Computed values

[PBE] Sn3Si (P3m1): unit-cell edge length a = 4.469 Å, unit cell dimension c = 7.393 Å, theoretical density = 4.989 g/cm3, nearest-neighbor distance averaged over all atoms = 2.694 Å
[PBE+U] Cr2 Mg4 O7 (Cmce): unit-cell edge length a = 11.82 Å, unit cell dimension b = 5.717 Å, unit cell dimension c = 8.082 Å
[PBE] Ge1 S1 Se1 (Cc): unit-cell edge length a = 8.356 Å, unit cell dimension b = 8.415 Å, unit cell dimension c = 6.168 Å, theoretical density = 3.705 g/cm3, nearest-neighbor distance averaged over all atoms = 2.306 Å, β angle of the conventional unit cell = 130.6 ° [measured: Ge1 S1 Se1 (α): density = 4 g/cm³]
[PBEsol] Co1 Ni1 Pt1 (Imm2): unit-cell edge length a = 2.622 Å, unit cell dimension b = 3.574 Å, unit cell dimension c = 7.752 Å, theoretical density = 14.30 g/cm3, nearest-neighbor distance averaged over all atoms = 2.532 Å, smallest first-neighbour distance of nickel = 2.528 Å
[PBE] Nb1 O4 Ru1 (Cmmm), biaxially strained by +2.4% in the (001) plane: unit-cell edge length a = 6.858 Å, unit cell dimension b = 6.896 Å, unit cell dimension c = 2.987 Å, theoretical density = 6.066 g/cm3, nearest-neighbor distance averaged over all atoms = 2.030 Å, smallest first-neighbour distance of ruthenium = 2.042 Å
[rev-vdW-DF2] B3 N4 Sb1 (Pmm2), external pressure of 1.5 GPa: unit-cell edge length a = 2.621 Å, unit cell dimension b = 5.539 Å, unit cell dimension c = 10.99 Å, theoretical density = 4.374 g/cm3, nearest-neighbor distance averaged over all atoms = 1.528 Å, mean Sb-site bond distance (CN = 3) = 2.327 Å
[PBE] La2 O6 Pb1 Ti1 (R-3), biaxially strained by +1.2% in the (0001) plane: unit-cell edge length a = 6.203 Å, unit cell dimension c = 14.11 Å, theoretical density = 6.665 g/cm3, nearest-neighbor distance averaged over all atoms = 2.139 Å, smallest first-neighbour distance of lead = 2.562 Å, longest Pb bond length in the first coordination shell = 2.562 Å
[rev-vdW-DF2] BePbF4 (Pnma), at 2 GPa: unit-cell edge length a = 8.547 Å, unit cell dimension b = 5.399 Å, unit cell dimension c = 6.947 Å, theoretical density = 6.055 g/cm3, nearest-neighbor distance averaged over all atoms = 1.688 Å, smallest first-neighbour distance of lead = 2.351 Å [measured: BePbF4 (Pnma): a = 8.435, b = 5.341, c = 6.875 Å (diffraction, on the paper's own axes)]
[PBE+D3(BJ)] PtS2 (P63mc): unit-cell edge length a = 3.552 Å, unit cell dimension c = 10.16 Å, theoretical density = 7.750 g/cm3, nearest-neighbor distance averaged over all atoms = 2.388 Å, minimum nearest-neighbour distance for Pt = 2.387 Å [measured: PtS2 (hexagonal, P-3m1): density = 7.85 g/cm³ (298 K)]
[PBEsol] ordered Ge0.5Si2.5C (R3m): unit-cell edge length a = 3.298 Å, unit cell dimension c = 36.58 Å, theoretical density = 3.428 g/cm3, nearest-neighbor distance averaged over all atoms = 2.074 Å
[PBE] ordered Ge0.5Si0.5O2 (Cmmm), biaxially strained by -0.5% in the (100) plane: unit-cell edge length a = 6.137 Å, unit cell dimension b = 6.171 Å, unit cell dimension c = 2.787 Å, theoretical density = 5.183 g/cm3, nearest-neighbor distance averaged over all atoms = 1.820 Å, smallest first-neighbour distance of oxygen = 1.801 Å
[PBEsol] anti-CdI2-type tantalum hemicarbide, biaxially strained by -1.2% in the (0001) plane: unit-cell edge length a = 3.060 Å, unit cell dimension c = 4.959 Å, theoretical density = 15.44 g/cm3, nearest-neighbor distance averaged over all atoms = 2.169 Å, smallest first-neighbour distance of carbon = 2.169 Å, longest C bond length in the first coordination shell = 2.169 Å [measured: unstrained Ta2C (P-3m1): a = 3.103, c = 4.938 Å (experimental value quoted from Bowman), density = 15.1 g/cm³ (298 K)]
[PBE] TiSiC2 (P3m1), -1.2% biaxial strain in the (0001) plane: unit-cell edge length a = 3.210 Å, unit cell dimension c = 5.224 Å, theoretical density = 3.561 g/cm3, nearest-neighbor distance averaged over all atoms = 1.921 Å, smallest first-neighbour distance of silicon = 1.891 Å, longest Si bond length in the first coordination shell = 1.927 Å
[PBE] rhombohedral Sb (R-3m): unit-cell edge length a = 4.378 Å, theoretical density = 6.333 g/cm3, nearest-neighbor distance averaged over all atoms = 2.951 Å [measured: a = 4.307, c = 11.273 Å (rhombohedral, hexagonal axes), density = 6697 kg/m³, or 6.697 g/cm³ (α, 298 K)]
[PBE] Ag1 Cu1 Ga2 Se4 (I-4), biaxially strained by +2% in the (001) plane: unit-cell edge length a = 5.958 Å, unit cell dimension c = 11.06 Å, theoretical density = 5.301 g/cm3, nearest-neighbor distance averaged over all atoms = 2.495 Å, smallest first-neighbour distance of selenium = 2.469 Å, longest Se bond length in the first coordination shell = 2.654 Å
[PBE] ordered Sn0.125Si0.875C (R3m), biaxially strained by +1% in the (0001) plane: unit-cell edge length a = 3.188 Å, unit cell dimension c = 62.09 Å, theoretical density = 3.751 g/cm3, nearest-neighbor distance averaged over all atoms = 1.906 Å, smallest first-neighbour distance of silicon = 1.858 Å, longest Si bond length in the first coordination shell = 1.943 Å